Calculated properties

With r2SCAN meta-GGA, we obtain for ordered Sc<sub>0.5</sub>Ga<sub>0.5</sub>N in P3m1 ((0001) biaxial strain, ε = +2%) a m<sub>h</sub>* (harmonic average over directions) of 1.162 m_0, an E<sub>strain</sub> of 7.380 meV per atom and a ⟨σ<sub>∥</sub>⟩ (tension positive) of 4.390 GPa.
Calculations on HfLiPd<sub>2</sub> in Fm-3m with r2SCAN meta-GGA yield a density of states N(E) averaged over approximately E<sub>F</sub> ± 0.2 eV of 0.562 states/eV per atom and an average v<sub>F</sub> of 6.339 10⁵ m/s.
With DFT (PBEsol), we obtain for K2Te in Fm-3m a lowest optical phonon frequency at Γ (imaginary shown as negative) of 107.2 cm⁻¹.
With MS2, we obtain for ordered Mg<sub>0.5</sub>Zn<sub>0.5</sub>Se in P3m1 a computed energy gap of 2.08 eV.
Experiment gives CdS (F-43m) a band gap of 2.41 eV (cubic). Calculations on zinc-blende CdS in F-43m with DFT (PBE) yield a computed min. direct gap of 1.034 eV.
Experiment gives CuGaO2 (R-3m) a volume of 11.32 Å³/atom (diffraction). Calculations on delafossite CuGaO2 in R-3m with DFT (PBEsol) yield a mean atomic volume of 10.9 Å^3/atom.
Calculations on CNbW in P4/nmm with r2SCAN meta-GGA yield a mean atomic volume of 13.1 Å^3/atom.
As measured, C (Fd-3m) has a = 3.56 Å (diamond, 298 K) and a density of 3.5 g/cm³ (diamond, CVD). Calculations on C in Fd-3m with DFT (PBEsol) yield a unit cell dimension a of 3.554 Å, a theoretical density of 3.555 g/cm3, an avg. NN distance r<sub>NN</sub> of 1.539 Å, a shortest C–neighbor distance in the first coordination shell of 1.539 Å and a first-shell C bond distance (max.) of 1.539 Å.
With vdW-DF2, we obtain for ordered Sc<sub>0.5</sub>In<sub>0.5</sub>N in R-3m a mean atomic volume of 13.2 Å^3/atom.
With DFT (PBEsol), we obtain for B<sub>2</sub>NP in P-4m2 (uniaxial ε_[001] = +4.5%, ε<sub>⊥</sub> = 0) an E<sub>strain</sub> of 26.33 meV per atom and a stress along the uniaxial loading direction (positive for tension) of 21.51 GPa.
Calculations on rock-salt CTi with RPBE+SOC yield a density of states N(E) averaged over approximately E<sub>F</sub> ± 0.2 eV of 0.143 states/eV per atom.
With DFT-LDA, we obtain for AlB2-type B<sub>2</sub>Ta in P6/mmm a density of states N(E) averaged over approximately E<sub>F</sub> ± 0.2 eV of 0.315 states/eV per atom, an average v<sub>F</sub> of 9.082 10⁵ m/s, a polarization-averaged intraband plasma energy of 9.186 eV, an in-plane Drude plasma frequency of 9.089 eV, a c-axis Drude plasma frequency of 9.376 eV and a direction-averaged ρλ of 5.744 10⁻¹⁶ Ω m².
In the lab, Au (Fm-3m) shows a resistivity of 2.2 μΩ cm (bulk value) and an electron–phonon coupling constant of 0.13 (femtosecond pump-probe reflectivity). In the lab, Au (fcc, Fm-3m) shows a resistivity of 2.4 μΩ cm (293 K). With r2SCAN meta-GGA, we obtain for 4H-Au in P63/mmc an ab-plane electron-phonon resistivity at room temperature of 3.095 uOhm cm, a ρ<sub>c</sub> (phonon-limited, 300 K) of 3.458 uOhm cm, an electron-phonon coupling parameter of 0.232 and an average distance an electron travels between collisions at room temperature of 27.48 nm.
Calculations on NaNCO in R3m (at 2.5 GPa) with PW91 yield a conduction-band effective mass of 0.64 m_0.
With DFT (PBEsol), we obtain for OsTi in Pm-3m (lattice fixed to that of HfOs) an avg. NN distance r<sub>NN</sub> of 2.793 Å and an average of the 8 shortest interatomic distances from the Ti site of 2.793 Å.
With DFT (PBEsol), we obtain for In2AlN3 in I-4m2 (remark: without LO-TO splitting) a highest optical phonon frequency at Γ of 645 cm⁻¹.